Computed values

We ran HSEsol on CdAlSbTe in #9 and found that its calculated band gap is 1.76 eV.
We ran r²SCAN on Rh2Zn3 in #83 and found that its calculated band gap is 0.00 eV.
When MgSiAsP in Cc is calculated with an optimally tuned hybrid with spin-orbit coupling, the calculated band gap is 2.05 eV.
When KAg2NbSe4 in #40 is calculated with HSE06, the calculated band gap is 2.14 eV.
When rhodochrosite (MnCO3) in R-3c is calculated with r²SCAN+U, the calculated band gap is 4.32 eV.
We ran r²SCAN+U on Ni34Tc3O40 in I4/mmm and found that its calculated band gap is 2.23 eV.
We ran HSE06 on PrGaTe2 in #63 (remark: 4f levels left out) and found that its calculated band gap is 0.00 eV.
We ran HSE06 on Tl2SrSe2 in R-3m and found that its calculated band gap is 1.83 eV.
When HfOSe in #198 is calculated with HSE06, the calculated band gap is 3.40 eV.
We ran DD-RSH-CAM with spin-orbit coupling on Mg2ZnSeS2 in #36 and found that its calculated band gap is 4.62 eV.
When orthorhombic CaTiO3 in Pnma is calculated with HSE06, the calculated band gap is 3.95 eV. When it is measured, the band gap is 3.5 eV (orthorhombic perovskite).
When Cu2ZnGeTeS3 in #1 is calculated with r²SCAN, the calculated band gap is 0.72 eV.
When La2OSe2 in #14 is calculated with r²SCAN+rVV10, the calculated band gap is 2.46 eV.
When Pd6Se in #62 is calculated with r²SCAN, the calculated band gap is 0.00 eV.
We ran HSE06 on BaRh2Si9 in #15 and found that its calculated band gap is 0.35 eV.
We ran r²SCAN on Ca2CuNiN2 in #47 and found that its calculated band gap is 0.00 eV.
We ran PBE0 on ordered Ba0.75Ca0.25O in #38 and found that its calculated band gap is 4.47 eV.
When Zn4Sn2O7(O3) in #44 is calculated with HSE06, the calculated band gap is 2.49 eV.
When Cu2Ga2TeSe3 in C2 is calculated with HSE06, the calculated band gap is 1.30 eV.
When Zr2TiN in #194 is calculated with r²SCAN, the calculated band gap is 0.00 eV.
When Be2PN3 in #36 is calculated with an optimally tuned hybrid, the calculated band gap is 7.23 eV.
When calcite-type TiBO3 is calculated with r²SCAN, the calculated band gap is 0.41 eV.
We ran r²SCAN on LaCO in C2/m and found that its calculated band gap is 3.39 eV.
When Sr3Cu4 in #63 is calculated with r²SCAN, the calculated band gap is 0.00 eV.
When CaP in #189 is calculated with r²SCAN, the calculated band gap is 0.61 eV.
We ran HSE06 on SmMoO4F in #14 (remark: 4f levels left out) and found that its calculated band gap is 5.49 eV.
When LaAuO2 in R-3m is calculated with HSE06, the calculated band gap is 3.72 eV.
When BaSn3O4 in #190 is calculated with G0W0 with spin-orbit coupling, the calculated band gap is 3.10 eV.
We ran r²SCAN+U on CaIrO3-type Fe2O3 and found that its calculated band gap is 1.56 eV. In experiments on Fe2O3 (hematite (corundum type), R-3c), the band gap is 2.0 eV (literature experiment).
We ran r²SCAN on ZrTi2N4 in Cmcm and found that its calculated band gap is 0.00 eV.
We ran HSE06 on BiZrO4 in #2 and found that its calculated band gap is 2.51 eV.
We ran r²SCAN on Sc2Cu2Zn15 in #166 and found that its calculated band gap is 0.00 eV.